compound, space group, system, theory, result, experimental value
CuB4As3S2, I-4m2, temperature: 300, r2SCAN meta-GGA, "highest principal lattice thermal conductivity (LTC) at 300 K from an r2SCAN phonon BTE calculation 32.22 W/(m K); mean κ_lat at 300 K with no phonon–isotope scattering (r2SCAN phonon BTE) 25.70 W/(m K); proportion of heat-carrying phonon scattering due to four-phonon interactions in an r2SCAN BTE calculation at 300 K 8.9 %; phonon mean free path at 50% cumulative lattice thermal conductivity at 300 K (BTE, r2SCAN) 87.6 nm; lattice thermal conductivity κa at 300 K from r2SCAN BTE calculations 32.22 W/(m K); phonon thermal conductivity along b at 300 K from r²SCAN Boltzmann transport calculations 32.22 W/(m K)", -
lithium magnesium aluminum fluoride LiMgAlF6, P312, temperature: 300, r2SCAN meta-GGA, "highest principal lattice thermal conductivity (LTC) at 300 K from an r2SCAN phonon BTE calculation 8.12 W/(m K); mean κ_lat at 300 K with no phonon–isotope scattering (r2SCAN phonon BTE) 7.90 W/(m K); proportion of heat-carrying phonon scattering due to four-phonon interactions in an r2SCAN BTE calculation at 300 K 5.0 %; phonon mean free path at 50% cumulative lattice thermal conductivity at 300 K (BTE, r2SCAN) 18.4 nm; lattice thermal conductivity κa at 300 K from r2SCAN BTE calculations 7.73 W/(m K); phonon thermal conductivity along b at 300 K from r²SCAN Boltzmann transport calculations 7.73 W/(m K)", -
palladium platinum sulfide PdPtS2, Pmmm, temperature: 300, r2SCAN meta-GGA, "highest principal lattice thermal conductivity (LTC) at 300 K from an r2SCAN phonon BTE calculation 67.78 W/(m K); mean κ_lat at 300 K with no phonon–isotope scattering (r2SCAN phonon BTE) 55.52 W/(m K); 4ph share of heat-carrying phonon scattering at T = 300 K in r2SCAN 9 %; phonon mean free path at 50% cumulative lattice thermal conductivity at 300 K (BTE, r2SCAN) 145.1 nm; lattice thermal conductivity κa at 300 K from r2SCAN BTE calculations 43.71 W/(m K); phonon thermal conductivity along b at 300 K from r²SCAN Boltzmann transport calculations 67.78 W/(m K)", -
yttrium nickel antimonide YNiSb, P63mc, temperature: 300, r2SCAN meta-GGA, "highest principal lattice thermal conductivity (LTC) at 300 K from an r2SCAN phonon BTE calculation 3.68 W/(m K); mean κ_lat at 300 K with no phonon–isotope scattering (r2SCAN phonon BTE) 3.63 W/(m K); proportion of heat-carrying phonon scattering due to four-phonon interactions in an r2SCAN BTE calculation at 300 K 9.5 %; phonon mean free path at 50% cumulative lattice thermal conductivity at 300 K (BTE, r2SCAN) 16.7 nm; lattice thermal conductivity κa at 300 K from r2SCAN BTE calculations 3.68 W/(m K); phonon thermal conductivity along b at 300 K from r²SCAN Boltzmann transport calculations 3.68 W/(m K)", "YNiSb (F-43m): thermal conductivity 2.3 W/(m K) (300 K, lattice part)"
MoSI, F-43m, temperature: 300, r2SCAN meta-GGA, "highest principal lattice thermal conductivity (LTC) at 300 K from an r2SCAN phonon BTE calculation 4.19 W/(m K); mean κ_lat at 300 K with no phonon–isotope scattering (r2SCAN phonon BTE) 4.24 W/(m K); proportion of heat-carrying phonon scattering due to four-phonon interactions in an r2SCAN BTE calculation at 300 K 3.1 %; phonon mean free path at 50% cumulative lattice thermal conductivity at 300 K (BTE, r2SCAN) 42.8 nm; lattice thermal conductivity κa at 300 K from r2SCAN BTE calculations 4.19 W/(m K); phonon thermal conductivity along b at 300 K from r²SCAN Boltzmann transport calculations 4.19 W/(m K)", -
copper zinc titanium telluride Cu2ZnTiTe4, P31, temperature: 300, r2SCAN meta-GGA, "highest principal lattice thermal conductivity (LTC) at 300 K from an r2SCAN phonon BTE calculation 4.37 W/(m K); mean κ_lat at 300 K with no phonon–isotope scattering (r2SCAN phonon BTE) 4.42 W/(m K); proportion of heat-carrying phonon scattering due to four-phonon interactions in an r2SCAN BTE calculation at 300 K 11.0 %; phonon mean free path at 50% cumulative lattice thermal conductivity at 300 K (BTE, r2SCAN) 92.3 nm; lattice thermal conductivity κa at 300 K from r2SCAN BTE calculations 4.37 W/(m K); phonon thermal conductivity along b at 300 K from r²SCAN Boltzmann transport calculations 4.37 W/(m K)", -
CdIn2GeN4, Pnma, -, r2SCAN meta-GGA, highest principal lattice thermal conductivity (LTC) at 300 K from an r2SCAN phonon BTE calculation 25.62 W/(m K), -
AgGa2Si2As5, P21, -, r2SCAN meta-GGA, highest principal lattice thermal conductivity (LTC) at 300 K from an r2SCAN phonon BTE calculation 9.80 W/(m K); fraction of bulk lattice thermal conductivity retained at a grain size of 50 nm at 300 K (r2SCAN) 24 %, -
cesium rubidium tin phosphide CsRb4SnP3, P21/c, temperature: 300, r2SCAN+rVV10, "highest principal lattice thermal conductivity (LTC) at 300 K from an r2SCAN phonon BTE calculation 0.33 W/(m K); mean κ_lat at 300 K with no phonon–isotope scattering (r2SCAN phonon BTE) 0.30 W/(m K); proportion of heat-carrying phonon scattering due to four-phonon interactions in an r2SCAN BTE calculation at 300 K 18.4 %; phonon mean free path at 50% cumulative lattice thermal conductivity at 300 K (BTE, r2SCAN) 5.4 nm; lattice thermal conductivity κa at 300 K from r2SCAN BTE calculations 0.31 W/(m K); phonon thermal conductivity along b at 300 K from r²SCAN Boltzmann transport calculations 0.29 W/(m K)", -
scandium bromide ScBr3, R-3, -, r2SCAN+rVV10, highest principal lattice thermal conductivity (LTC) at 300 K from an r2SCAN phonon BTE calculation 2.35 W/(m K), -
AlSi3C3N, P3m1, "temperature: 300, grain: 20", r2SCAN meta-GGA, "highest principal lattice thermal conductivity (LTC) at 300 K from an r2SCAN phonon BTE calculation 346.65 W/(m K); mean κ_lat at 300 K with no phonon–isotope scattering (r2SCAN phonon BTE) 325.60 W/(m K); proportion of heat-carrying phonon scattering due to four-phonon interactions in an r2SCAN BTE calculation at 300 K 1.4 %; phonon mean free path at 50% cumulative lattice thermal conductivity at 300 K (BTE, r2SCAN) 506.2 nm; lattice thermal conductivity κa at 300 K from r2SCAN BTE calculations 346.65 W/(m K); phonon thermal conductivity along b at 300 K from r²SCAN Boltzmann transport calculations 346.65 W/(m K)", -
zinc blende BeO, -, "temperature: 300, grain: 20", r2SCAN+rVV10, "highest principal lattice thermal conductivity (LTC) at 300 K from an r2SCAN phonon BTE calculation 470.58 W/(m K); mean κ_lat at 300 K with no phonon–isotope scattering (r2SCAN phonon BTE) 480.76 W/(m K); proportion of heat-carrying phonon scattering due to four-phonon interactions in an r2SCAN BTE calculation at 300 K 5.0 %; phonon mean free path at 50% cumulative lattice thermal conductivity at 300 K (BTE, r2SCAN) 116.2 nm; lattice thermal conductivity κa at 300 K from r2SCAN BTE calculations 470.58 W/(m K); phonon thermal conductivity along b at 300 K from r²SCAN Boltzmann transport calculations 470.58 W/(m K)", "BeO (bromellite, P63mc): thermal conductivity 370 W/(m K) (in the basal plane)"